DFT results

At the GGA-PBEsol level, Al2O3 (aluminum oxide) (space group Pnnm, orthorhombic) shows a calculated band gap of 3.39 eV. Experiment gives Al2O3 (α (sapphire), R-3c) a band gap of 8.8 eV.

According to PET-OMat-S (machine-learned potential), AgF2 (silver(II) fluoride) (space group P21/c, monoclinic) ((001) plane strained biaxially by +0.5%) (remark: without LO-TO splitting) has a highest Γ-point phonon frequency of 438 1/cm.

According to optB88-vdW, Cu2CdSiSe4 (space group I-42m, tetragonal) has a calculated band gap of 0.20 eV.

At the HSE level, CsPbCO3F (space group P-6m2) (+0.5% biaxial strain in the (0001) plane) shows an a-axis lattice constant of 5.470 angstrom, a cell parameter along the c axis of 4.985 angstrom, a ρ_calc of 5.388 g/cm³, a mean nearest-neighbour (NN) spacing of 1.891 angstrom, a shortest C nearest-neighbour distance of 1.283 angstrom and a maximum distance from C to its first-shell neighbors of 1.283 angstrom. As measured, unstrained CsPbCO3F (P-6m2) has a = 5.393, c = 5.116 Å (single crystal, 213 K, single-crystal X-ray diffraction).

At the HSE level, MgHgS2 (space group P3m1, trigonal) (under uniaxial strain of +0.75% in the [1-100] direction) shows a calculated minimum direct energy gap of 1.490 eV, an E_strain of 0.227 meV atom⁻¹ and a uniaxial stress (tension positive) of 0.400 GPa.

According to GGA-PBEsol, Sc2IrSn (space group P4/mmm, tetragonal) (remark: without LO-TO splitting) has a highest Γ-point phonon frequency of 271 1/cm.

At the r2SCAN+D3(BJ) level, MoW2N6 (space group C222, orthorhombic) (remark: doubtful) shows a mean high-frequency relative permittivity of 10.16 and a directionally averaged long-wavelength refractive index of 3.188.

According to r²SCAN, SnSbAsO6 (space group P312) has an E_form of -1.37 eV/atom.

At the DSH level, chalcopyrite BeSiN2 (space group I-42d) (at 10 GPa) shows a calculated minimum direct energy gap of 5.730 eV.

At the DD-RSH-CAM level, Sr2SiO4 (strontium orthosilicate) (space group I4/mmm, tetragonal) (in the Ca2SiO4 lattice) shows a calculated minimum direct energy gap of 7.849 eV.

According to r²SCAN, Cd3Al2Se6 (space group R3, rhombohedral) has an electron effective mass of 0.18 m₀.

According to GGA-PBEsol, Pd3TeSe5 (space group R3, rhombohedral) has an a-axis lattice constant of 6.582 angstrom, a cell parameter along the c axis of 14.40 angstrom, a ρ_calc of 7.765 g/cm³ and a mean nearest-neighbour (NN) spacing of 2.537 angstrom.